DFT results

compound, symmetry, case, functional, remark, result, expt.
β-SrSi2, -, "(110)-oriented surface, 10.9 Å thick film", PBEsol+D3(BJ), doubtful: it includes the strain energy of another functional's geometry, surface energy per unit area 1.14 J/m², -
Rb2SnF6, P-3m1, "(10-10)-oriented surface, 5.4 Å thick film", HSE06@PBE, -, CBM depth below vacuum 1.43 eV, -
NbC, P63/mmc, -, r²SCAN, -, D(E) averaged from about 0.4 eV below to about 0.4 eV above EF 0.432 states/eV per atom, -
alpha-CsCl, -, "(110)-oriented surface, 11.5 Å thick film", PBEsol, -, surface energy per unit area 0.17 J/m², -
ZnWO4, P2/c, "(001) surface, 10.0 Å film", PBEsol, doubtful: it includes the strain energy of another functional's geometry, surface energy per unit area 1.18 J/m², -
HfB2, Cmmm, -, PBE, -, volume per atom 10.0 Å^3/atom, HfB2 (P6/mmm): volume = 9.90 Å³/atom (diffraction)
TaSnSe4, P2/m, -, PBE+D3(BJ), -, lattice parameter along the a axis 5.906 Å; cell length b 3.630 Å; cell length c 6.777 Å, -
WSSe, P-3m1, under +1.5% of biaxial strain in the (0001) plane (on the ordered crystal's own axes), PBE+D3(BJ), -, lattice parameter along the a axis 3.264 Å; cell length c 12.41 Å, -